Computed values

| compound | symmetry | case | functional | remark | result | experimental value |
|---|---|---|---|---|---|---|
| MnIn12 | Im-3 | - | MS-PBEl | - | electronic density of states near the Fermi level (within about 0.4 eV) 0.481 states/eV per atom; DOS spin polarization near E_F -16.37 %; highest spin magnetic moment among all atomic sites 4.044 Bohr magnetons | - |
| La2WO6 | Pmn2_1, No. 31 | -2.25% biaxial strain in the (001) plane | rev-vdW-DF2 | - | average electron effective mass 1.39 mₑ | - |
| Sn4S5Se2Te | P3m1 | - | r²SCAN+D3(BJ) | - | electronic density of states near the Fermi level (within about 0.4 eV) 0.139 states/eV per atom | - |
| Sc3AsOS2 | C2/m, No. 12 | - | DFT-r2SCAN | - | mean first-shell distance at the Sc site 2.536 Å | - |
| Ba2Pt2Au2BiAsP2 | P4mm, No. 99 | - | DFT (LDA) | doubtful | electronic density of states near the Fermi level (within about 0.2 eV) 0.306 states/eV per atom | - |
| Be2Zn2STe3 | Pmm2, No. 25 | at 1.5 GPa | TASK | - | median optical excitation energy 6.508 eV | - |
| Nb3Ru2Mo2 | R-3m, No. 166 | - | DFT-PBEsol | - | elastic tensor component C33 367.2 GPa; elastic tensor component C44 103.7 GPa; ν_H 0.323; isotropic aggregate V_P 6.094 km s⁻¹; polycrystalline shear wave velocity 3.114 km s⁻¹; Debye temperature derived from elastic moduli 415.7 K | - |
| Pb2CdZnSe4 | Pm, No. 6 | at 2 GPa | DFT-HSE06 | - | computed direct band gap 2.317 eV | - |
| Mn2As2O7 | C2/m, No. 12 | no spin | optPBE-vdW | doubtful: it includes the strain energy of another functional's geometry | ΔE vs. FM start 634.8 meV per Mn atom | - |
| Ba5YO6 | C2/m | - | DFT-PBEsol | - | electronic density of states near the Fermi level (within about 0.4 eV) 0.177 states/eV per atom | - |
| FeCo3Ni | Pmm2, No. 25 | on the lattice of IrCo3Ni | DFT-HSE06 | - | computed band gap 0.00 eV | - |
| Ag3Zn6Ga2BO12 | I222, No. 23 | - | HSEsol | - | computed band gap 1.56 eV | - |
| Mg3CrO6 | R3, No. 146 | on the lattice of Mg3MoO6 | PBEsol+DMFT | - | maximum PM-phase persistent d-shell moment 0.021 Bohr magnetons; largest unscreened (instantaneous) d-shell local moment 1.715 Bohr magnetons | - |
| CsAgO2 | Pmmm, No. 47 | - | DFT-PBEsol | without LO-TO splitting | highest phonon wavenumber at q = 0 (without LO–TO splitting) 550 1/cm | - |
| KHg2PSe4 | I222, No. 23 | - | DFT-r2SCAN | - | average electron effective mass 0.13 mₑ | - |
| Co4Cu3 | I4/mmm, No. 139 | on the lattice of Co4Pt3 | DFT-r2SCAN | - | total magnetic moment per atom 1.07 Bohr magnetons per atom | - |
| NbF5 | P4/n, No. 85 | at 4.5 GPa | r²SCAN+D3(BJ) | doubtful | harmonic mean of the directional hole effective masses 5.119 mₑ | - |
| PtAgO2 | P2/m, No. 10 | - | DFT-HSE06 | - | computed direct band gap 1.933 eV | - |
| Bi3SbTe6 | R-3m, No. 166 | R-3m order with 17% unlike pairs | rev-vdW-DF2 | - | mean atomic volume 34.2 Å³ per atom | - |
| Ta6ON5 | I4/mmm | - | optB86b-vdW | doubtful: it includes the strain energy of another functional's geometry | formation energy from the elements -1.15 eV atom⁻¹ | - |
| C8H7BrO2Ru | P-1, No. 2 | at 6 GPa | r²SCAN+D3(BJ) | - | cell length a 6.013 Å; lattice parameter b 6.985 Å; length of lattice vector c 8.871 Å; ρ_calc 2.987 g/cm^3; average nearest-neighbor distance ⟨d_NN⟩ 1.224 Å; min. H–1NN distance 1.069 Å | C8H7BrO2Ru (P-1): a = 6.108, b = 6.854, c = 11.658 Å (single crystal, 150 K, single-crystal X-ray diffraction, on the paper's own axes) |
| LiNbPtZn | F-43m | - | DFT-HSE06 | - | formation energy from the elements -0.55 eV atom⁻¹ | - |
| BaPbO2 | P4/mmm, No. 123 | - | DFT (LDA) | - | Debye temperature derived from elastic moduli 282.4 K | - |
| CSi7 | P-4m2, No. 115 | +3% uniaxial strain along [110] | GFN1-xTB (tight binding) | - | mean atomic volume 19.0 Å³ per atom | - |